First-principles data

Ga2BP3 (space group P3m1)
functional: LDA+SOC
mh* (harmonic average over directions): 0.239 m₀

SrPbZr2O6 (space group I-42m, tetragonal)
functional: GGA-PBEsol
remark: doubtful
mh* (harmonic average over directions): 1.652 m₀

Sc3Ga2AlN6 (space group Cm), at 4 GPa
functional: GGA-PBE
mh* (harmonic average over directions): 0.602 m₀

orthorhombic GeS (space group Pnma), +1% uniaxial strain along [001]
functional: GLLB-SC
mh* (harmonic average over directions): 0.547 m₀
experiment: unstrained GeS (orthorhombic layered, Pnma): hole mass = 2.44 m_e (along c, 77 K, ARPES)

PbTi2SnO6 (space group Fm-3m, cubic)
functional: GGA-PBEsol
mh* (harmonic average over directions): 0.380 m₀

B3NP2 (space group Imm2, orthorhombic), (100)-plane biaxial strain: +3%, cell clamped out of plane
functional: GGA-PBEsol
mh* (harmonic average over directions): 0.292 m₀
strain-induced change in total energy: 29.15 meV/atom
avg. in-plane stress (+ = tension): 15.58 GPa

ordered Sn0.5Si0.5O2 (space group Cmmm, orthorhombic)
functional: GGA-PBEsol
mh* (harmonic average over directions): 1.321 m₀

ordered In0.6Al0.4P (space group I-4m2, tetragonal)
functional: GGA-PBEsol
mh* (harmonic average over directions): 0.231 m₀

ordered Sn0.5Ge0.5Se (space group Pmc21, orthorhombic)
functional: LDA
mh* (harmonic average over directions): 0.323 m₀

Ga2BAl3N6 (space group P31m, trigonal), biaxially strained by +1% in the (0001) plane
functional: GGA-PBEsol
mh* (harmonic average over directions): 0.583 m₀
strain-induced change in total energy: 2.852 meV/atom
avg. in-plane stress (+ = tension): 4.769 GPa

ordered Al0.5Ga1.5O3 (space group Cm, monoclinic)
functional: PBE+D3(BJ)
mh* (harmonic average over directions): 3.217 m₀

Zn2HfGeO6 (space group R3, rhombohedral)
functional: GGA-PBE
mh* (harmonic average over directions): 3.503 m₀
G_VRH: 90.44 GPa
Young's modulus (Voigt–Reuss–Hill average): 233.5 GPa
C11: 342.7 GPa
C12: 145.9 GPa

silicon carbide (space group P3m1, trigonal), biaxially strained by +3% in the (10-10) plane
functional: GGA-PBE
mh* (harmonic average over directions): 0.562 m₀
strain-induced change in total energy: 28.55 meV/atom
avg. in-plane stress (+ = tension): 14.40 GPa
experiment: unstrained SiC (α, P63mc): hole mass = 1 m_e (weighted average)

PbZnTe2 (space group P3m1, trigonal)
functional: GGA-PBE
mh* (harmonic average over directions): 0.429 m₀

K2CaC2O6 (space group R-3m), +4.5% uniaxial strain along [1-100], other dimensions held
functional: GLLB-SC
remark: doubtful
mh* (harmonic average over directions): 3.075 m₀

SnSeS (space group P1, triclinic), biaxially strained by -0.5% in the (001) plane
functional: LDA
mh* (harmonic average over directions): 0.553 m₀
strain-induced change in total energy: 0.494 meV/atom
avg. in-plane stress (+ = tension): -0.681 GPa